{"formula": "Ca2OI2", "sg": "No. 72", "xc": "r2SCAN+rVV10", "V/N [A^3/atom]": 29.0}
{"formula": "CaSn4Te5", "sg": "No. 166", "xc": "r2SCAN+rVV10", "V/N [A^3/atom]": 32.0}
{"formula": "CaGdO2", "sg": "No. 166", "xc": "DFT-r2SCAN", "V/N [A^3/atom]": 14.1}
{"formula": "MgZr4Co2In4", "sg": "No. 10", "case": "spin-restricted", "xc": "DFT-r2SCAN", "V/N [A^3/atom]": 20.2}
{"formula": "SbSeBr", "sg": "No. 62", "xc": "r2SCAN+rVV10", "V/N [A^3/atom]": 29.0}
{"formula": "Ba2P2Se6", "sg": "No. 14", "xc": "DFT-r2SCAN", "V/N [A^3/atom]": 29.6, "expt.": "volume 28.68 Å³/atom (diffraction)"}
{"formula": "Sr3Al2O6", "sg": "No. 15", "xc": "DFT-r2SCAN", "V/N [A^3/atom]": 14.0}
{"formula": "BaGa2GeS6", "sg": "P1", "case": "no spin", "xc": "DFT-HSE06", "V/N [A^3/atom]": 23.9}
{"formula": "NaZnAs", "sg": "No. 129", "xc": "DFT-r2SCAN", "V/N [A^3/atom]": 20.2}
{"formula": "VMo2O6", "sg": "No. 136", "xc": "r2SCANh", "V/N [A^3/atom]": 10.6}
{"formula": "Ba3CrO5", "sg": "No. 140", "xc": "DFT-r2SCAN", "V/N [A^3/atom]": 17.3}
{"formula": "Ti2ZnGa", "sg": "No. 123", "xc": "DFT-r2SCAN", "V/N [A^3/atom]": 15.5}
{"formula": "Cs2CdSnTe4", "sg": "No. 121", "xc": "r2SCAN+rVV10", "V/N [A^3/atom]": 38.8}
{"formula": "TcAl", "sg": "No. 123", "xc": "DFT-r2SCAN", "V/N [A^3/atom]": 14.0}
{"formula": "ordered In0.5Al0.5Sb", "sg": "No. 115", "xc": "r2SCAN+rVV10", "V/N [A^3/atom]": 31.8}
{"formula": "anti-CdI2-type Ta2C", "xc": "DFT-r2SCAN", "V/N [A^3/atom]": 13.8, "expt.": "volume 13.77 Å³/atom (293 K, diffraction)"}